When tetragonal Hf2ZrInC (P4/mmm) is calculated with HSE, the volume is 18.5 Å3/atom. When tetragonal Y2BiO2 (I4/mmm) is calculated with SevenNet-0 (machine-learned potential), the volume is 20.8 Å3/atom. We ran r2SCAN+D3(BJ) on tetragonal MoSbBi (I4/mmm) (+1% (001) biaxial strain) and found that its volume is 25.3 Å3/atom. When rhombohedral ZnIn2Se4 (R3m) is calculated with vdW-DF-cx, the volume is 26.3 Å3/atom. Experiment gives ZnIn2Se4 (I-4) a volume of 26.60 Å³/atom (diffraction). When orthorhombic Ta2NbAsP2 (Amm2) (uniaxially strained by -1% along [001]) is calculated with MACE-MPA-0 (machine-learned potential), the volume is 16.0 Å3/atom. We ran WC on C15 LuIr2 and found that its volume is 17.2 Å3/atom. In experiments on it, the volume is 17.18 Å³/atom (diffraction). When tetragonal Ti4MoIr3 (I4/mmm) is calculated with PET-OMat-S (machine-learned potential), the volume is 15.1 Å3/atom. We ran DFT-LDA on orthorhombic ordered Hg0.5Mg0.5Se (Pmc2_1) (+3.6% (001) biaxial strain) and found that its volume is 28.2 Å3/atom. When orthorhombic ordered In0.25Al0.75N (Amm2) (+3% (001) biaxial strain) is calculated with GGA-PBEsol, the volume is 11.9 Å3/atom. When SiN2 (Pa-3) is calculated with DFT-LDA, the volume is 7.2 Å3/atom. When orthorhombic BeZn3SeTe2S (Pmm2) is calculated with optB88-vdW, the volume is 23.8 Å3/atom. We ran r²SCAN on rhombohedral BaTiO3 and found that its volume is 13.0 Å3/atom. Measurements on BaTiO3 (R3m) find a volume of 12.83 Å³/atom (diffraction).